First-principles data

Within GGA-PBEsol, NaLi2CuZrSe4 (space group P-42m) is found to have a computed minimum direct band gap of 2.283 eV. Within PBE0, Cs2LiSbCl6 (space group Fm-3m) (at 4 GPa) is found to have a computed minimum direct band gap of 4.957 eV. Within HSEsol, SrC2N2S2 (space group C2/c) is found to have a computed minimum direct band gap of 4.938 eV. Within GW (G0W0 from PBE), wurtzite BeO (space group P63mc) (-3% uniaxial strain along [0001]) is found to have a computed minimum direct band gap of 10.39 eV. Experimentally, unstrained BeO (P63mc) has a band gap of 10.6 eV. Within rVV10, orthorhombic GeSe (-2% biaxial strain in the (100) plane) is found to have a computed minimum direct band gap of 0.853 eV. When unstrained GeSe (Pnma) is measured, the smallest direct gap is 1.15 eV (single crystal, room-temperature absorption). AlB7N8 (space group Imm2) was studied in GFN1-xTB (tight binding) (remark: doubtful: it relaxed to a cell whose proportions differ from the given one's by over 8%), where its computed minimum direct band gap equals 1.074 eV. SnSi2O6 (space group C2) (+1% uniaxial strain along [100]) was studied in PBE0@PBE, where its computed minimum direct band gap equals 6.026 eV. Within LDA, SbBiN2O (space group Cc) (+1.8% shear strain between [010] and [001]) is found to have a computed minimum direct band gap of 0.614 eV. Pb2ZrSnSe6 (lead zirconium tin selenide) (space group Cm) was studied in PBE0@PBE, where its computed minimum direct band gap equals 2.269 eV. Within HSE, B1 RbH (-1% biaxial strain in the (001) plane) is found to have a computed minimum direct band gap of 3.910 eV. As measured, unstrained RbH (Fm-3m) has a band gap of 4.91 eV (powder, optical transmission). Within HSE06@PBE, ZrSnS3Se (space group P3m1) (+0.75% uniaxial strain along [1-100]) is found to have a computed minimum direct band gap of 2.161 eV. Within GGA-PBEsol, ordered Ga0.25Sc0.75N (space group P-43m) is found to have a computed minimum direct band gap of 1.947 eV. K2PtC2 (potassium platinum carbide) (space group P-3m1) was studied in GGA-PBE, where its computed minimum direct band gap equals 1.001 eV. Within HSE06@PBE, ordered ZnS0.75Se0.25 (space group Pm) is found to have a computed minimum direct band gap of 2.919 eV. Within GGA-PBE, NaLaPb2O6 (sodium lanthanum lead oxide) (space group I-42m) (remark: doubtful: the gap is so narrow that the bands may be crossed or inverted) is found to have a computed minimum direct band gap of 0.048 eV. GaAlSb2 (space group P-4m2) was studied in PBE0, where its computed minimum direct band gap equals 1.816 eV.